{"formula": "BaMgAsF", "sg": "P4/nmm", "xc": "evGW0@PBEsol", "theoretical smallest direct gap [eV]": 2.554}
{"formula": "Na4UO5", "sg": "I4/m", "case": "uniaxial strain ε = +2.25% along [001]", "xc": "r2SCAN0", "theoretical smallest direct gap [eV]": 5.115}
{"formula": "Ga4Y3N7", "sg": "R3m", "xc": "HSE", "theoretical smallest direct gap [eV]": 2.335}
{"formula": "SiCl4", "sg": "I-43m", "case": "using the SiBr4 cell parameters", "xc": "HSE06+D3", "theoretical smallest direct gap [eV]": 7.548, "median energy of the optical transitions [eV]": 12.13}
{"formula": "LiAgIn2Se4", "sg": "I-4", "xc": "AM05", "theoretical smallest direct gap [eV]": 0.968}
{"formula": "NaAlTe2", "sg": "P-3m1", "xc": "PBEsol+D3(BJ)", "theoretical smallest direct gap [eV]": 1.298}
{"formula": "Sn2PtS4Se2", "sg": "C2/m", "xc": "rVV10", "remark": "doubtful: the gap is so narrow that the bands may be crossed or inverted", "theoretical smallest direct gap [eV]": 0.751}
{"formula": "SrAlGeH", "sg": "P3m1", "xc": "rev-vdW-DF2", "theoretical smallest direct gap [eV]": 1.347}
{"formula": "Ag4CuBr5", "sg": "R3m", "xc": "HSE", "theoretical smallest direct gap [eV]": 2.057}
{"formula": "C20H10N2", "sg": "P-1", "case": "at 1.5 GPa", "xc": "DD-RSH-CAM", "theoretical smallest direct gap [eV]": 1.923}
{"formula": "ScO2", "sg": "C2/m", "case": "under biaxial strain of +2.4% in the (001) plane", "xc": "HSE12", "theoretical smallest direct gap [eV]": 6.029, "hole mass (harmonic mean over directions) [m_e]": 1.525, "energy relative to the unstrained cell [meV/atom]": 11.49, "mean in-plane stress, positive in tension [GPa]": 7.047}
{"formula": "Ag3TaSSe3", "sg": "R3m", "xc": "GGA-PBEsol", "theoretical smallest direct gap [eV]": 2.134}
{"formula": "CsPbBr3", "sg": "R-3c", "xc": "HSE", "theoretical smallest direct gap [eV]": 2.628}
{"formula": "CdZnTe2", "sg": "R3m", "xc": "GW (G0W0 from PBE)", "theoretical smallest direct gap [eV]": 1.649}
{"formula": "PbTe", "sg": "P63/mmc", "case": "uniaxial strain ε = -2% along [0001]", "experimental value": "unstrained PbTe (rocksalt, Fm-3m): smallest direct gap 0.32 eV (300 K, direct)", "xc": "PBEsol0", "remark": "doubtful", "theoretical smallest direct gap [eV]": 0.885, "median energy of the optical transitions [eV]": 3.264}
{"formula": "CaV2O6", "sg": "P-31m", "xc": "PBEsol+U", "theoretical smallest direct gap [eV]": 2.203}
{"formula": "Li2MoS4", "sg": "I-42m", "xc": "r²SCAN", "theoretical smallest direct gap [eV]": 1.843}
{"formula": "Zr2TiS4Se2", "sg": "P3m1", "case": "+3% strain along [11-20], no Poisson relaxation", "xc": "N12-SX", "theoretical smallest direct gap [eV]": 0.738}
{"formula": "Ba2CdS3", "sg": "Pnma", "xc": "HSE06@PBE", "theoretical smallest direct gap [eV]": 3.093}
{"formula": "CdSn3O4", "sg": "P4mm", "case": "using the MgSn3O4 cell parameters", "xc": "HSE06@PBE", "theoretical smallest direct gap [eV]": 1.667}
{"formula": "Sc5Ga3N8", "sg": "Cmm2", "xc": "LDA", "theoretical smallest direct gap [eV]": 0.945}
{"formula": "rhombohedral silver fulminate (AgNCO)", "xc": "B3LYP", "theoretical smallest direct gap [eV]": 4.643}
{"formula": "C2H6Zn", "sg": "P21/c", "case": "on the lattice of C2H6Cd", "xc": "HSE06+D3", "theoretical smallest direct gap [eV]": 5.535}
{"formula": "Hf2SnSSe5", "sg": "P3m1", "case": "under biaxial strain of +2% in the (0001) plane", "xc": "rev-vdW-DF2", "theoretical smallest direct gap [eV]": 1.011}
{"formula": "Cu3AgTiTe4", "sg": "I222", "case": "under biaxial strain of -0.8% in the (001) plane", "xc": "HSE", "theoretical smallest direct gap [eV]": 1.797}
{"formula": "In4AsPSb2", "sg": "I-4", "xc": "HSE", "theoretical smallest direct gap [eV]": 0.487}
{"formula": "S", "sg": "Pnnm", "case": "under biaxial strain of +1.5% in the (001) plane", "xc": "r2SCANh", "theoretical smallest direct gap [eV]": 3.269}
{"formula": "Sn7S6Se", "sg": "R-3", "case": "using the Pb7S6Se cell parameters", "xc": "HSE", "theoretical smallest direct gap [eV]": 0.307}
{"formula": "B2Al3N4P", "sg": "I-4m2", "xc": "LDA", "theoretical smallest direct gap [eV]": 0.927}
{"formula": "Na3TaF8", "sg": "C2/c", "xc": "HSE", "theoretical smallest direct gap [eV]": 7.164}
{"formula": "C28H18N6", "sg": "P-1", "xc": "r2SCAN+D3(BJ)", "theoretical smallest direct gap [eV]": 0.260}
{"formula": "ZrTiO4", "sg": "Pmmm", "case": "uniaxial strain ε = -1.2% along [010]", "experimental value": "unstrained ZrTiO4 (alloy, Pbcn): band gap 3.65 eV (diffuse reflectance at room temperature)", "xc": "r²SCAN", "theoretical smallest direct gap [eV]": 2.285}